Simulation summary

r²SCAN predicts that Ca3Mg4Zn4 in #71 has an absorptive part of the interband relative permittivity at 3 eV of 4.3 and an absorptive part of the interband relative permittivity at 5 eV of 3.4.
r²SCAN gives BiC2SnZr4 in #187 a Re(ε) at 633 nm of 1.2 and an optical dielectric constant (imaginary part, 633 nm) of 15.
r²SCAN predicts that Fe5Ti4Zr in #123 has a C_abs/V of a small sphere in water (400–700 nm) of 12 μm²/μm³ and a C_abs/V of a small sphere in water (700–1350 nm) of 6.4 μm²/μm³.
r²SCAN+rVV10 gives F4O2Zn2 in #12 a compression modulus of 34 GPa.
r²SCAN shifted to the HSE06 gap predicts that CDy2N2O2 in #164 has a long-wavelength limit of the optical refractive index n∞ of 1.95, an electronic contribution to the dielectric constant of 3.81, a real refractive index (589 nm) of 1.99, an optical anisotropy Δn in the long-wavelength limit of 0.324, an optical birefringence at 589 nm of 0.353 and an Abbe number of 38.
r²SCAN+rVV10 gives CdK6Te4 in #186 a heat of formation of -1.2 eV atom⁻¹.
r²SCAN predicts that K2S3O6 in Pnma has an elastic constant C11 of 46.7 GPa, an elastic constant C12 of 12.6 GPa, an elastic constant C13 of 12.4 GPa, an elastic constant C22 of 34.1 GPa, an elastic constant C23 of 12.2 GPa and an elastic constant C33 of 21.6 GPa.
r²SCAN gives Ag2GaS4Zn in #82 an unscreened Drude plasma frequency ħω_p of 2.09 eV, a smallest principal value of unscreened ħω_p of 1.95 eV, a lowest plasmon excitation energy of 1.39 eV, an optical transparency window width ΔE above the plasmon of 0.00 eV, a solar absorptance of an opaque sample of 77 % and a visible transmittance T_vis at a film thickness of 10 nm of 89 %.
r²SCAN+rVV10 gives RbIn2TaCl8 in P2/m a volume per atom of 30 Å³/atom.
r²SCAN+rVV10 gives RaSe2Te in #6 a DOS at the Fermi level of 0.055 per eV per atom.
r²SCAN gives As2ScY in #166 a free-carrier plasma frequency of 2.21 eV, a Fermi-surface rms average of vF of 6.70 ×10⁵ m/s, a product of electrical resistivity ρ and carrier mean free path λ of 68.5 ×10⁻¹⁶ Ω m², an ωp,min of 2.21 eV, a plasma frequency along the direction where it is highest of 2.23 eV and a figure of merit ρλ along the optimal transport axis of 67.5 ×10⁻¹⁶ Ω m².
r²SCAN+U predicts that nickel tungstate in #14 has a volume per atom of 11 Å³/atom. In experiments on NiWO4 (P2/c), the volume is 10.65 Å³/atom (diffraction).